- Ga8Pd (No. 139): r²SCAN calculated electronic band gap 0.00 eV
- Al2Sc (No. 65): r²SCAN calculated electronic band gap 0.00 eV; vs measured: Al2Sc (C15 (Cu2Mg type), Fd-3m): band gap 0 eV (a metal, no gap)
- PuCaO4 (No. 166): HSE calculated electronic band gap 1.49 eV
- FrPb(CO3)F (P-6m2): HSE calculated electronic band gap 4.60 eV
- rock-salt TlBr: HSE calculated electronic band gap 2.71 eV; vs measured: TlBr (CsCl type, Pm-3m): band gap 2.68 eV
- ScPaI6 (C2/m): HSE calculated electronic band gap 0.97 eV
- SrCaMg2Cl8 (P2/m): HSE calculated electronic band gap 6.10 eV
- Ga4NiGd (No. 63): r²SCAN calculated electronic band gap 0.00 eV
- SrNi2P2O8 (No. 2): HSE calculated electronic band gap 4.95 eV
- Cu3Ca2Ra2Tl2O10 (No. 44): r²SCAN+U calculated electronic band gap 0.00 eV
- CaCu3O13P3 (No. 11): HSE calculated electronic band gap 1.00 eV
- Ta2TeSe3 (P-6m2): r²SCAN+rVV10 calculated electronic band gap 0.00 eV
- PuLiKBr5 (No. 15): r²SCAN+U calculated electronic band gap 1.95 eV
- BiLaCs2Se4 (No. 10): HSE calculated electronic band gap 2.30 eV
- LuGdAs2 (No. 166): r²SCAN calculated electronic band gap 0.00 eV
- Ca2SrSbN (No. 123): HSE calculated electronic band gap 0.95 eV
- C20H22N2NiO10S2 (No. 2): HSE calculated electronic band gap 3.46 eV
- Zn2Rh4FeV (No. 123): r²SCAN calculated electronic band gap 0.00 eV
- ThBa2S6 (No. 137): HSE calculated electronic band gap 2.28 eV; vs measured: band gap 2.46 eV (optical measurement)
- Ho2NdNa3Se6 (No. 12): HSE (remark: 4f levels left out) calculated electronic band gap 2.59 eV
- Pd3RhCa2Sb4 (No. 115): r²SCAN calculated electronic band gap 0.00 eV
- IrSnO4 (No. 65): r²SCAN calculated electronic band gap 0.00 eV
- ThCs2Br4F2 (No. 12): HSE calculated electronic band gap 5.32 eV
- BiGaCr2S6 (P21/m): HSE calculated electronic band gap 1.90 eV
- Sn2AuZr (No. 123): r²SCAN calculated electronic band gap 0.00 eV
- ZrMnF6 (No. 148): HSE calculated electronic band gap 5.94 eV
- PtEu2Si3 (No. 191): r²SCAN calculated electronic band gap 0.00 eV
- NaHf2VF11 (C2/m): HSE calculated electronic band gap 4.06 eV
- Rb2AgRhCl6 (Fm-3m): HSE calculated electronic band gap 2.28 eV
- CoKRbCl4 (No. 11): HSE calculated electronic band gap 4.69 eV
- La2CoSnO6 (C2/m): HSE calculated electronic band gap 4.21 eV
- In5PdSc (No. 123): r²SCAN calculated electronic band gap 0.00 eV